Simulation summary

| compound | symmetry | system | observed | method | remark | result |
|---|---|---|---|---|---|---|
| InSc2N3 | - | (001) thin film, around 10 Å thick, {110} surface in the parent cubic setting, substitutional Al on the outermost Sc sites | - | HSE06 | - | theoretical minimum direct band gap 0.975 eV |
| Hf3Si3N8 | R3, No. 146 | - | - | PBE0@PBE | - | theoretical max. energy gap near EF 4.784 eV; theoretical highest occupied to lowest unoccupied eigenvalue gap 4.784 eV |
| Zn2GeP2Cl2 | C2, No. 5 | 2D sheet, layer number N = 1 | - | PBEsol+D3(BJ) | - | theoretical minimum direct band gap 1.093 eV |
| GaAl5Sb6 | P3m1 | neutral Sb interstitial, 36-atom cell | - | r²SCAN | doubtful: the moment doesn't fit the electron count, so bands are partly filled on this k-mesh | total magnetization of the cell 0.556 Bohr magnetons; largest atomic spin magnetic moment 0.095 Bohr magnetons |
| fluorite-type magnesium fluoride | - | - | MgF2 (P42/mnm): volume = 10.88 Å³/atom (diffraction) | PBE | - | volume 10.4 Å3/atom |
| α-molybdenum diboride | - | - | - | PBEsol | - | DOS within ~0.2 eV of EF 0.488 states/eV per atom; mean magnitude of the group velocity on the Fermi surface 6.478 10⁵ m/s |
| GaIn2Sb3 | Pm, No. 6 | - | - | r²SCAN | - | cell parameter a 7.870 Å; b lattice parameter 4.536 Å; cell parameter along the c axis 11.12 Å; mass density 5.560 g/cc; mean nearest-neighbour distance 2.738 Å; cell angle beta (conventional cell) 90.12 deg |
| MnCrTe2 | P4/mmm, No. 123 | - | - | LDA | - | magnetization M 2.12 μB/atom |